- AlBaAs$_2$O$_8$ [No. 164]: MACE-MPA-0 (machine-learned potential) average volume per atom 16 A^3/atom
- HfZr3S8 [Cm]: r2SCAN+D3(BJ) average volume per atom 23 A^3/atom
- Ru$_2$LaSb$_2$ [No. 69]: GGA-PBEsol (remark: doubtful: it relaxed to a cell whose proportions differ from the given one's by over 8%) average volume per atom 21 A^3/atom
- CuZr$_8$ [No. 139]: EAM (force field) average volume per atom 22 A^3/atom
- Cd$_4$Zn$_2$S$_5$Se [No. 1]: SG4 average volume per atom 23 A^3/atom
- In$_6$Pd$_2$Rh [No. 164]: r²SCAN average volume per atom 22 A^3/atom
- In<sub>2</sub>GaAlTe<sub>4</sub> [I-42m]: GGA-PBEsol average volume per atom 29 A^3/atom
- Pd$_8$WMoV$_2$ [No. 139]: GGA-PBEsol average volume per atom 14 A^3/atom
- Al2Se3 [P3m1]: PET-MAD-S 1.6+D3(BJ) (machine-learned potential) average volume per atom 23 A^3/atom; vs lab value: Al2Se3 (Cc): volume 24.63 Å³/atom (diffraction)
- KNaPH [P3m1]: HSE average volume per atom 23 A^3/atom
- RhRb$_4$O$_4$ [No. 12]: HSE average volume per atom 22 A^3/atom
- AgCu$_3$Pt$_6$Ti$_2$ [No. 8]: GGA-PBEsol average volume per atom 14 A^3/atom
- Au4Ag3In2 [C2/m]: HSE average volume per atom 18 A^3/atom
- SnGe2 [I41/amd]: LDA average volume per atom 25 A^3/atom
- TaRu5 [P-62m]: r²SCAN average volume per atom 14 A^3/atom
- Cu$_2$Pd$_4$ScY [No. 65]: SevenNet-l3i5 (machine-learned potential) average volume per atom 17 A^3/atom
- PbBPO5 [P3221]: MACE-MPA-0 (machine-learned potential) average volume per atom 12 A^3/atom; vs lab value: volume 11.55 Å³/atom (diffraction)
- In$_2$Ca$_2$LiNaF$_{12}$ [No. 143]: SevenNet-l3i5 (machine-learned potential) average volume per atom 12 A^3/atom
- Y4Ge2N [I4/mmm]: GGA-PBEsol average volume per atom 22 A^3/atom
- Mg2MnI6 [P-31m]: r2SCAN+rVV10 average volume per atom 34 A^3/atom
- Co$_3$Mo$_3$Nb [No. 187]: LDA average volume per atom 13 A^3/atom
- ZnBa$_2$SeO$_6$ [No. 225]: PBEsol+U average volume per atom 13 A^3/atom
- tetragonal TiSrO$_3$ [No. 140]: GGA-PBEsol average volume per atom 12 A^3/atom; vs lab value: volume 11.84 Å³/atom (diffraction)
- SnAgYTe$_3$ [No. 11]: HSE average volume per atom 30 A^3/atom